Crystal & Symmetry & observed & Method & Result \\
\hline
Ti8Ir7Al15 & Imm2, No. 44 & - & r2SCAN meta-GGA & V/N 15.0 A^3/atom \\
CaLa2Pt4Ga3 & P-4m2, No. 115 & - & r2SCAN meta-GGA & imaginary part of the dielectric constant due to interband transitions at 3 eV 9.6; imaginary part of the dielectric constant due to interband transitions at 5 eV 7.6 \\
CsTlTiO3 & Cmcm, No. 63 & - & HSE06 hybrid DFT & calculated direct band gap 4.45 eV; calculated energy gap including spin-orbit interaction 3.97 eV; calculated lowest direct energy gap with spin–orbit effects 4.33 eV \\
NbV3Se2S6 & Pmm2 & - & r2SCAN+SOC & MAE per unit volume 0.013 MJ/m³; magnetocrystalline anisotropy energy 0.0061 meV per magnetic atom \\
Cs2Rb3InI6 & C2/m, No. 12 & - & r2SCAN+rVV10 & absolute value of eQV_zz/h at the indium nucleus 11.0 MHz; frequency of the uppermost In NQR line 1.82 MHz \\
KNi2S2 & I4/mmm, No. 139 & band gap 0 eV (a metal, no gap) & HSE06 hybrid DFT & calculated energy gap 0.00 eV \\
Zr2TiGa & P4/mmm, No. 123 & - & r2SCAN meta-GGA & mean imaginary dielectric constant ε₂ due to interband transitions at wavelengths of 800 to 2500 nm 40 \\
Rh4BiSb12 & Im-3, No. 204 & - & r2SCAN meta-GGA & Rh 4d PDOS at E_F (states/eV/Rh atom) 0.13; Bi 6s PDOS at E_F (states/eV/Bi atom) 0.015; Bi 6p PDOS at E_F (states/eV/Bi atom) 1.40; Sb 5s PDOS at E_F (states/eV/Sb atom) 0.025; Sb 5p PDOS at E_F (states/eV/Sb atom) 0.17 \\